Calculated properties

InGaN2 (I-42d) / HSE06+D3 / calculated least direct gap: 1.64 eV / density: 6.81 g/cm³ / energy above competing phases: 38 meV/atom; vs lab value: In0.5Ga0.5N (alloy, wurtzite, P63mc): band gap 1.75 eV (film, 295 K, optical absorption)
orthorhombic Ta3NbB (Cmcm, #63), spin-orbit: if heavy / Eliashberg theory (on r2SCAN's linear response, with PBEsol's spin-orbit correction) / coherence length without defects in r2SCAN, with any correction for spin-orbit coupling: 97 nm / spread of the superconducting gap over the Fermi surface in r2SCAN, with any correction for spin-orbit coupling: 49 % / product of λ and the phonons' mean square energy in r2SCAN, with any correction for spin-orbit coupling: 238 meV²
chalcopyrite magnesium germanium diphosphide / Boltzmann equation in the hybrid HSE06 / share of the lattice thermal conductivity that is tunnelling between modes at 300 K by the Boltzmann equation in HSE06: 0.88 % / ratio of the best direction's lattice thermal conductivity to the worst's at 300 K by the Boltzmann equation in HSE06: 1.14 / lattice thermal conductivity in its worst direction at 300 K by the Boltzmann equation in HSE06: 23.21 W/(m K) / mean width of the phonons, as a share of their frequency, at 300 K by the Boltzmann equation in HSE06: 0.67 % / mean lattice thermal conductivity in HSE06 at 300 K: 24.3 W/(m K)
monoclinic MnBr4 (C2/c, #15) / r2SCAN+U+rVV10 / calculated band gap: 0.0 eV
half-Heusler GdPdBi / r²SCAN / volume: 25 Å³/atom
orthorhombic AsPO5 (P212121, #19), (001) slab / r2SCAN+rVV10 / surface energy: 1.0 J/m2
rhombohedral RhTe6Br3 (R-3c, #167) / HSE06+D3 / formation energy: -0.4 eV/atom
Zn2V3O8 (P63mc) / r2SCAN+U / volume: 11 Å³/atom
L12 FeNi3 (Pm-3m), j: 0.6, double counting: fixed, bands: r2scan, kelvin: 600 / r2SCAN+DMFT at 600 K with J = 0.6 eV and a fixed double counting, paramagnetic, with an assumed rate for phonons / paramagnet's resistivity at 600 K by DMFT: 73 μΩ cm / paramagnet's Seebeck coefficient at 600 K by DMFT: 1 μV/K
vanadium aluminium carbide MAX phase, (10-10) slab / r²SCAN / work function: 4.3 eV
tetragonal YFe2B2 (I4/mmm, #139) / r²SCAN (remark: the magnetic order is undecided) / largest atomic moment: 1.69 μB / magnetisation: 0.57 T / size of the spin polarisation at Fermi level: 8 % / lead of parallel spins over the best other order: 0.0 meV per magnetic atom
trigonal AgSn2Te3 (P-3m1, #164) / r²SCAN / net magnetic moment: 0.0 μB/atom